| crystal | symmetry | case | lab value | theory | remark | volume [A^3/atom] |
|---|---|---|---|---|---|---|
| NaAlAsI | Fmmm | -1% biaxial strain in the (010) plane | - | DFT-PBE | - | 27.6 |
| IrPt7 | Cmmm | - | - | PET-OMat-S (machine-learned potential) | - | 15.5 |
| AlIn3As4 | P-43m | - | - | DFT-PBEsol | - | 26.6 |
| AgAlAs2P2 | C2 | P = 0.5 GPa | - | DFT-PBEsol | - | 20.2 |
| GaI3O9 | P63 | +2.4% biaxial strain parallel to (0001) | unstrained GaI3O9 (P63): volume 14.56 Å³/atom (290 K, diffraction) | DFT-PBE | - | 15.8 |
| double perovskite Cs2AgInF6 | Fm-3m | - | - | DFT-PBEsol | - | 18.3 |
| Ba3FeN3 | P63/m | - | - | PET-OMat-S (machine-learned potential) | - | 23.8 |
| NiAuCuAl | F-43m | - | - | EAM (force field) | - | 14.0 |
| NaPb | P4/mmm | - | NaPb (I41/acd): volume 31.04 Å³/atom (diffraction) | DFT-r2SCAN | - | 27.7 |
| rock-salt GeSe | Fm-3m | - | GeSe (Pnma): volume 22.57 Å³/atom (diffraction) | DFT (LDA) | - | 21.0 |
| Ag2S | Cmcm | optimized starting from the Cmc2_1 phase | Ag2S (P21/c): volume 18.95 Å³/atom (diffraction) | DFT-r2SCAN | - | 20.4 |
| InAl4N5 | R-3m | -2.25% biaxial strain parallel to (0001) | - | DFT-PBEsol | - | 8.8 |
| Ga4AsP3 | P-43m | -1.2% strain applied along the [110] axis | - | PET-MAD-S 1.6 (machine-learned potential) | - | 20.7 |
| TiSi3C4 | P3m1 | - | - | DFT (LDA) | - | 10.9 |
| Cs2AgAuI3Cl3 | Amm2 | Amm2 atomic arrangement with 67% mixed pairs | - | PET-OMat-S+D3(BJ) (machine-learned potential) | - | 35.6 |
| ScCu2InO4 | C2/m | +1% biaxial strain parallel to (010) | - | PBEsol+U | - | 13.5 |
| LiRuIn2 | Fm-3m | - | volume 16.69 Å³/atom (diffraction) | DFT-PBE | - | 17.3 |
| Ru2IrNi | P2/m | - | - | DFT-PBEsol | - | 12.9 |
| CaMgZn4As4 | P2/m | -3.6% biaxial strain parallel to (001) | - | LDA+U | - | 17.6 |
| Zr4Se3S | Pm-3m | - | - | rev-vdW-DF2 | - | 19.8 |
| Fe2Co2N | P4/mmm | at 2.5 GPa | - | SevenNet-l3i5 (machine-learned potential) | - | 9.9 |
| Ge3S2Se | I4/mmm | - | - | DFT-PBE | - | 21.0 |
| In2GaP3 | I-4m2 | - | - | DFT-PBE | - | 24.7 |
| 6H-SiC | P63mc | initial space group P63mc | volume 10.36 Å³/atom (6-layer polytype, diffraction) | SevenNet-0+D3(BJ) (machine-learned potential) | - | 10.3 |
| AuGaAlP3 | P3m1 | - | - | PET-OMat-S (machine-learned potential) | - | 21.1 |
| Rb4AgFeF8 | C2/m | -1% strain applied along the [010] axis | - | DFT-PBEsol | not the ground state | 18.2 |
| HfZrNbN3 | P3m1 | +2.4% biaxial strain parallel to (10-10) | - | DFT-PBE | - | 11.9 |
| W2MoCrN4 | P-3m1 | -0.75% uniaxial strain along [11-20] | - | DFT-PBEsol | doubtful | 9.4 |
| Nb3Ga2 | P4/mbm | - | volume 16.77 Å³/atom (diffraction) | PET-MAD-S 1.6 (machine-learned potential) | - | 16.7 |
| In4SbP3 | P-43m | +1.6% biaxial strain parallel to (001) | - | GFN1-xTB (tight binding) | - | 28.5 |
| RuFe | R-3m | - | - | SevenNet-0 (machine-learned potential) | not the ground state | 12.2 |
| LaPdIn2 | Cmmm | - | LaPdIn2 (Cmcm): volume 23.24 Å³/atom (diffraction) | DFT-PBEsol | - | 24.1 |